Si₃Ge₂Sn (I-4m2) by PET-OMAD-S (machine-learned potential) -> bulk modulus K 69 GPa
FrCrSe₂(11-20) surface (R3m), 7.7 Å film by DFT (PBEsol) -> largest atomic spin magnetic moment 3.133 μ_B
Ga₅AlAs₂Sb₄ (Pm), neutral Sb-site vacancy (site 3 of 4), 24-atom cell by r2SCAN meta-GGA -> average outward displacement of the defect's nearest neighbors -0.143 Å, largest host-atom relaxation distance 0.418 Å
Au₂GaTe₃(0 1 0) surface (Cc), 19.7 Å film by WC -> electronic DOS in a window of about ±0.2 eV centered on the Fermi energy 0.468 states/eV per atom
BaPtZnIn (R3m), Fe-for-Pt substitution, 1 in 8 by r2SCAN meta-GGA -> electronic DOS in a window of about ±0.4 eV centered on the Fermi energy 0.532 states/eV per atom, spin polarisation of the electronic states near the Fermi level -7.45 %, cell spin magnetic moment 2.63 μ_B, largest atomic spin magnetic moment 2.887 μ_B
HfZrSn₂Se₈, two-dimensional crystal by DFT (PBEsol) -> ΔEf -0.8 eV per atom
Lu₃Ru₂Ge₃ (Cmcm) by HSE12s -> computed VBM–CBM gap 0.0 eV
Mo2CrRuN4 (P3m1), neutral Ru vacancy, 32-atom cell by PBEsol+DMFT -> maximum PM-phase persistent d-shell moment 0.362 μ_B, largest instantaneous d-electron local moment 1.961 μ_B
stannite CZTS by TASK -> electron effective mass 0.18 m₀
strontium titanate (SrTiO₃) (P2₁/m), (1 0 0) facet, 16.1 Å film by DFT (PBEsol) -> E_vac − E_VBM 5.6 eV [observed: SrTiO3 (cubic perovskite, Pm-3m): ionisation energy 7.5 eV ((001) face, photoelectron spectroscopy)]
In₅Te₂Se₂S (R3m) by DFT (PBEsol) -> bulk modulus K 49 GPa
TaIrNi₄ (F-43m) by DFT-LDA (remark: doubtful: it includes the strain energy of another functional's geometry) -> ΔEf -0.3 eV per atom
Ti₃VN₄ (Pm-3m) by SevenNet-l3i5 (machine-learned potential) -> ΔEf -1.5 eV per atom
magnesium orthosilicate (Mg₂SiO₄) (Cmc2₁), Co-for-Si substitution, 1 in 10 by HSE06 hybrid DFT -> computed largest energy gap near the Fermi level 2.666 eV, computed HOMO-LUMO gap 2.666 eV, cell spin magnetic moment 1 μ_B, largest atomic spin magnetic moment 0.929 μ_B [observed: undoped Mg2SiO4 (forsterite, Pnma): optical gap 7.5 eV (single crystal, onset of absorption, possibly excitonic, band gap may be higher, optical transmission)]
Mg₃Si₂ (P4/mbm), Ge-for-Si substitution, 1 in 16 by optPBE-vdW (remark: doubtful: it includes the strain energy of another functional's geometry) -> ΔE_sub -0.2 eV
ordered GaTe₀.₅Se₀.₅, neutral Te-site vacancy in a sheet, 32-atom cell by DFT (PBEsol) -> E_vac − E_CBM 4.3 eV
rock-salt barium polonide(1 1 0) surface, 5.0 Å film by HSE06 hybrid DFT -> computed VBM–CBM gap 2.7 eV
CsNa5Bi2 (P3m1) by PET-MAD-S 1.6+D3(BJ) (machine-learned potential) -> GH 10.29 GPa, Hill Young's modulus EH 24.89 GPa, elastic tensor component C11 36.65 GPa, elastic tensor component C12 10.56 GPa, elastic tensor component C13 2.00 GPa, elastic tensor component C33 28.82 GPa
Ti5NbAl6 (Immm), (001) surface, 5.9 Å film by HSEsol -> work function 4.2 eV
Sr₂LuBiO₆ (C2/m), neutral Lu-on-Sr antisite defect, 30-atom cell, from the pure elements by r2SCAN meta-GGA -> ΔEf -1.1 eV
InCrFBr2 (P4/mmm), neutral Cr vacancy, 30-atom cell by r2SCAN meta-GGA -> average outward displacement of the defect's nearest neighbors 0.188 Å, largest host-atom relaxation distance 0.225 Å
copper germanium selenide (Cu₂GeSe₃) (Cmc2₁), (0 1 0) facet, 10.1 Å film by HSE06 hybrid DFT -> computed VBM–CBM gap 1.3 eV [observed: bulk Cu2GeSe3 (Imm2): band gap 0.78 eV]
RhCo₂Ni(1 1 0) surface (P4mm), 7.2 Å film by HSE06 hybrid DFT (remark: doubtful: the cells may be in different spin or electronic states, so their differences needn't come from the stated change) -> work function 4.2 eV
La₅LuO₉ (P3m1), neutral O-site vacancy (site 7 of 9), 45-atom cell by r2SCAN0 -> computed largest energy gap near the Fermi level 4.458 eV, computed HOMO-LUMO gap 1.789 eV
manganese aluminum (MnAl) (I4₁/amd), (1 0 1) facet, 6.6 Å film by r2SCAN meta-GGA (remark: doubtful: it includes the strain energy of another functional's geometry) -> surface energy per unit area 2.2 J m-2
Ba2Sr8Mg (C2/m), (100) surface, 8.3 Å film by HSE12s (remark: doubtful: it includes the strain energy of another functional's geometry) -> surface energy per unit area 0.3 J m-2
Rb₂NbCl₄Br₂ (I4/mmm) by DFT (PBEsol) -> bulk modulus K 14 GPa
orthorhombic YTiO₃, Mg-for-Y substitution, 1 in 8 by r2SCAN+rVV10 -> ΔE_sub 2.0 eV
ScPdIn₂ (Cmcm) by MACE-MPA-0 (machine-learned potential) -> GH 22.83 GPa, Hill Young's modulus EH 62.86 GPa, isotropic Poisson ratio (VRH) 0.377, polycrystalline P-wave velocity 3.908 km s⁻¹, transverse sound velocity vt of the polycrystalline aggregate 1.739 km s⁻¹, θD^el 211.9 K
MnFe5Ni6 (P4/mmm) by OFR2 -> electronic DOS in a window of about ±0.4 eV centered on the Fermi energy 0.736 states/eV per atom, spin polarisation of the electronic states near the Fermi level -42.67 %, largest atomic spin magnetic moment 3.441 μ_B
IrPTe(0 1 0) surface (Pmn2₁), 9.8 Å film by sX-LDA (remark: doubtful) -> work function 5.1 eV
HfNbSn (I4/mmm), (001) surface, 15.2 Å film by r2SCAN meta-GGA -> work function 3.7 eV